Computed values

FeNi3B2 (Fmm2) by PET-OMat-S (machine-learned potential) (remark: not the ground state; without LO-TO splitting) → highest Γ-point phonon frequency 492 cm-1
Sr4Zn (No. 87) by r²SCAN → lowest optical phonon frequency at Γ (imaginary shown as negative) 48.49 cm-1
Ag3UO4 (No. 139) by r²SCAN → formation energy from the elements -1.55 eV/atom
AuPt2Zn (No. 123) by PBEsol → elastic stiffness coefficient c13 188.5 GPa, elastic stiffness coefficient c33 263.3 GPa, elastic stiffness coefficient c44 82.12 GPa, Poisson's ratio (Hill) 0.370, speed of sound (longitudinal, polycrystalline) 4.053 km s⁻¹, aggregate shear-wave velocity VS 1.840 km s⁻¹
ordered Ti0.5Hf0.5S2 (No. 187) by rVV10 → cell volume per atom 21.2 Å³ per atom
LiZnAsO4 (I-4) by r²SCAN → direction-averaged hole mass mh (harmonic mean) 3.109 m_0
YNbO4 (I41/amd), on the lattice of YVO4 by HSE06 → calculated min. direct gap 5.853 eV [measured: unstrained YNbO4 (C2/c): band gap 4.4 eV (transmittance)]
ScCoSi (P4/nmm), on the lattice of LuCoSi by WC → density of states N(E) averaged over approximately EF ± 0.2 eV 0.708 states/eV per atom
In6P2As3Sb (Pmm2) by PBEsol → lowest optical phonon frequency at Γ (imaginary shown as negative) 35.66 cm-1, average lattice thermal conductivity at 300 K 11.92 W/m·K, isotropic average of the lattice thermal conductivity tensor at 300 K in the absence of isotopic disorder 11.94 W/m·K
C2HgN2 (No. 122), P = 1.5 GPa by rVV10 → lowest optical phonon frequency at Γ (imaginary shown as negative) 39.87 cm-1
ordered In0.75Ga0.25As0.75Sb0.25 (No. 25), at the lattice parameters of In3GaP3Sb by r²SCAN → average nearest-neighbor distance 2.522 Å, ⟨dNN⟩ (As site, 4-fold coordination) 2.536 Å
Ti3S5Se (R3) by r2SCAN+D3(BJ)-ATM+SOC → cell volume per atom 19.8 Å³ per atom
ordered Mg0.5Zn0.5O (No. 141), -1.5% biaxial strain parallel to (001) by GW (G₀W₀@r2SCAN) → calculated min. direct gap 5.256 eV [measured: Mg0.5Zn0.5O (alloy, P63mc): band gap 4.5 eV (film)]
α-titanium, -1% uniaxial deformation along [11-20] by r²SCAN → density of states N(E) averaged over approximately EF ± 0.2 eV 0.937 states/eV per atom, mean Fermi velocity ⟨vF⟩ 3.093 10⁵ m/s, E_strain 0.835 meV/atom, axial stress under uniaxial loading (tensile positive) -1.446 GPa
HfTiSi (No. 69) by PET-OMat-S (machine-learned potential) (remark: without LO-TO splitting) → highest Γ-point phonon frequency 374 cm-1
LaPt2Cd2 (No. 139) by r²SCAN → bulk resistivity at room temperature 21.2 μΩ·cm